DFT results

B1 ZrN, +2% uniaxial strain along [110], other dimensions held
functional: PET-OMAD-S (machine-learned potential)
energy relative to the unstrained cell: 5.604 meV/atom
uniaxial stress, positive in tension: 7.547 GPa

Ge3Si3N8 [C2, No. 5], +1.2% biaxial strain in the (010) plane
functional: SevenNet-l3i5 (machine-learned potential)
volume: 10.8 Å³ per atom

Al2AsSb [R3m, No. 160]
functional: LDA
lowest optical phonon at the zone centre (negative if imaginary): 59.23 cm⁻¹

calcium yttrium chromium oxide CaY2CrO6 [R-3, No. 148]
functional: r²SCAN
density of states within about 0.2 eV of the Fermi level: 0.543 states/eV per atom
spin polarisation near the Fermi level: 100 %
largest spin moment on one atom: 2.061 μB

Ag-In-Sn compound Ag3In3Sn2 [Pmm2, No. 25], at 4 GPa
functional: LDA
volume: 20.7 Å³ per atom

Ta3NbN4O4 [Cm], +3% biaxial strain in the (001) plane, other dimensions held
functional: r²SCAN
calculated smallest direct gap: 2.429 eV

Co2InGe6 [P4/mbm]
functional: GGA-PBE
formation energy: 0.08 eV per atom

Ti-W-Al compound TiWAl6 [C2/m, No. 12]
functional: PET-MAD-S 1.6 (machine-learned potential)
bulk modulus: 128 GPa

RuFe [R-3m]
functional: SevenNet-0 (machine-learned potential)
remark: not the ground state
shear modulus (Hill average): 40.92 GPa
Young's modulus (Hill average): 117.8 GPa
Poisson's ratio (Hill average): 0.440
longitudinal speed of sound in a polycrystal: 5.960 km/s
transverse speed of sound in a polycrystal: 1.955 km/s
elastic Debye temperature: 288.0 K

HfTiNb2Si4 [Pm], +0.75% biaxial strain in the (100) plane
functional: r²SCAN
lattice constant a: 5.055 Å
lattice constant b: 3.745 Å
lattice constant c: 6.640 Å
density: 6.929 g/cm³
mean distance to the nearest neighbour: 2.513 Å
shortest distance from Nb to its first shell of neighbours: 2.590 Å

potassium gold arsenide K2AuAs [Cmcm, No. 63], -2% biaxial strain in the (001) plane
functional: HSE06@PBE
calculated band gap: 1.53 eV

Sn2Ge2SSe2Te [Pm, No. 6], at 4.5 GPa
functional: revPBE
remark: doubtful: the gap is so narrow that the bands may be crossed or inverted
calculated smallest direct gap: 0.146 eV

theta-TaN, -2.4% biaxial strain in the (0001) plane
functional: MACE-MPA-0 (machine-learned potential)
energy relative to the unstrained cell: 32.12 meV/atom
mean in-plane stress, positive in tension: -20.19 GPa

open-framework Si (Si24) [Cmcm]
functional: GGA-PBEsol
shear modulus (Hill average): 46.47 GPa
Young's modulus (Hill average): 117.2 GPa
Poisson's ratio (Hill average): 0.261
Vickers hardness (empirical estimate): 7.017 GPa
longitudinal speed of sound in a polycrystal: 8.152 km/s
measured: Si (Fd-3m): shear modulus = 66.5 GPa, Poisson's ratio = 0.23 (substrate, approximate), longitudinal speed of sound = 9050 m/s (average value); Si (cubic, Fd-3m): Knoop hardness = 1150 kgf/mm² (298 K); Si (phase not stated): Young's modulus = 160 GPa (membrane material)

Ba2SrZr2SnO9 [P3m1, No. 156], +1% biaxial strain in the (0001) plane
functional: GGA-PBE
energy relative to the unstrained cell: 2.377 meV/atom
mean in-plane stress, positive in tension: 2.779 GPa

Ta-Nb-Re compound TaNbRe2 [C2/m, No. 12]
functional: GGA-PBEsol
mean distance from the Re site to its 8 nearest neighbours: 2.742 Å

wurtzite GaN
functional: PBE+D3
formation energy: -0.57 eV per atom
measured: formation enthalpy = -0.81 eV/atom (298 K, thermochemical tables)

Tl6TeO6 [R-3, No. 148], +1.5% uniaxial strain along [1-100]
functional: GGA-PBE
hole mass (harmonic mean over directions): 0.974 m_e
energy relative to the unstrained cell: 0.130 meV/atom
uniaxial stress, positive in tension: 0.153 GPa

ilmenite CdTiO3
functional: HSEsol
calculated smallest direct gap: 4.711 eV
measured: CdTiO3 (R-3): band gap = 4.03 eV (film, 174.85 nm, UV-Vis transmission)

In2B3As5 [Imm2, No. 44]
functional: r2SCAN+rVV10
calculated smallest direct gap: 0.440 eV

magnesium cadmium telluride MgCd2Te3 [P3m1, No. 156], +2% biaxial strain in the (0001) plane, other dimensions held
functional: HSE06@PBE
calculated smallest direct gap: 1.713 eV

lead cadmium telluride Pb5CdTe6 [C2/m, No. 12], +2% uniaxial strain along [100], other dimensions held
functional: LDA
calculated band gap: 0.17 eV

hcp Ag [P63/mmc, No. 194], +2.4% biaxial strain in the (10-10) plane
functional: PET-OMat-S (machine-learned potential)
volume: 18.2 Å³ per atom
measured: unstrained Ag (P63/mmc): volume = 17.81 Å³/atom (diffraction)

Ag-Cu-Ni-Sn compound AgCu4NiSn2 [Amm2, No. 38], +1% biaxial strain in the (100) plane
functional: GGA-PBEsol
lattice constant a: 4.308 Å
lattice constant b: 5.572 Å
lattice constant c: 9.644 Å
density: 9.442 g/cm³
mean distance to the nearest neighbour: 2.628 Å
shortest distance from Ni to its first shell of neighbours: 2.640 Å

Rb2Au2I5Cl [Cm, No. 8], -2% biaxial strain in the (100) plane
functional: LDA
energy relative to the unstrained cell: 5.597 meV/atom
mean in-plane stress, positive in tension: -1.415 GPa

Co-Al compound CoAl [R-3m, No. 166], no spin
functional: GGA-PBE
volume: 12.2 Å³ per atom

Cu3Zn [Pmmm]
functional: MACE-MPA-0 (machine-learned potential)
formation energy: -0.05 eV per atom
measured: Cu3Zn (phase not stated): formation enthalpy = -0.0781 eV/atom (298 K)

α-Fe, +1% biaxial strain in the (001) plane
functional: PET-OMat-S (machine-learned potential)
energy relative to the unstrained cell: 1.615 meV/atom
mean in-plane stress, positive in tension: 2.213 GPa

Hf3GeO8 [P-42m], on the lattice of Hf3ZrO8
functional: GGA-PBE
mean distance to the nearest neighbour: 1.987 Å
mean distance from the Ge site to its 4 nearest neighbours: 1.822 Å

magnesium zinc oxide MgZnO2 [P4/mmm, No. 123]
functional: GGA-PBE
calculated band gap: 1.43 eV
measured: Mg0.5Zn0.5O (alloy): band gap = 4.5 eV (film, metastable solid solution)

W4Te7S [Cm, No. 8]
functional: rev-vdW-DF2
volume: 24.6 Å³ per atom

wurtzite MgTe, at 1.5 GPa
functional: GGA-PBE
calculated smallest direct gap: 2.555 eV
measured: MgTe (β, wurtzite, P63mc) at ambient pressure: band gap = 3.49 eV (direct)